Calculated properties

compound, symmetry, case, method, remark, result, experiment
NaAlCrF6, C2/c, -, r2SCAN+U, the magnetic order is undecided, site magnetic moment (max.) 3.16 Bohr magnetons; μ0M 0.42 T; min(E_non-FM) − EFM 0.0 meV per magnetic atom, -
K2NaSb, P63/mmc, -, HSEsol, -, heat of formation -0.5 eV per atom, -
CuZrI6, C2, -, r2SCAN+rVV10, -, calculated band gap Eg 0.4 eV, -
BaNdB8, Cmmm, -, DFT (PBE), -, bulk modulus B0 149 GPa, -
beryllium chloride, I-43m, -, r2SCAN meta-GGA, -, clamped-ion permittivity ε∞ computed with the r2SCAN functional 1.39, -
Cu2Sb-type dimanganese antimonide, -, -, r2SCAN+rVV10, -, calculated band gap Eg 0.0 eV, -
MnCo2B2, Cmmm, -, r2SCAN meta-GGA, -, volumetric mass density 6.99 g/cm^3; decomposition energy (negative if stable) 158 meV atom⁻¹; energy of cohesion 5.20 eV per atom; D(EF) 0.36 per eV per atom, -
Ba2AsP5, Cm, -, r2SCAN+rVV10, -, volumetric mass density 4.16 g/cm^3; decomposition energy (negative if stable) 25 meV atom⁻¹; energy of cohesion 3.97 eV per atom, -
ZnSn2Cl6, R3, -, r2SCAN+rVV10, -, net spin moment 0.0 μB/atom, -
CsBaSbP6, P2_1/m, NM calculation, r2SCAN+rVV10, -, heat of formation -0.5 eV per atom, -
KNbS2, P-6m2, -, HSEsol, -, net spin moment 0.0 μB/atom, -
Bi2CuS2Cl3, C2/m, -, HSE06 hybrid DFT, -, calculated direct gap Eg^dir 1.60 eV, -
YCuS2, Pnma, -, DFT (PBE), -, atomic volume 21 Å³ per atom, volume = 21.06 Å³/atom (diffraction)
Ba4MnO4N, P4/nmm, -, r2SCAN meta-GGA, -, site magnetic moment (max.) 3.23 Bohr magnetons; μ0M 0.00 T; min(E_non-FM) − EFM -97 meV per magnetic atom, -
Sc5Ga3, P6_3/mcm, -, r2SCAN meta-GGA, -, net spin moment 0.0 μB/atom, -
Na5AuI4, I4/mmm, -, r2SCAN meta-GGA, -, net spin moment 0.0 μB/atom, -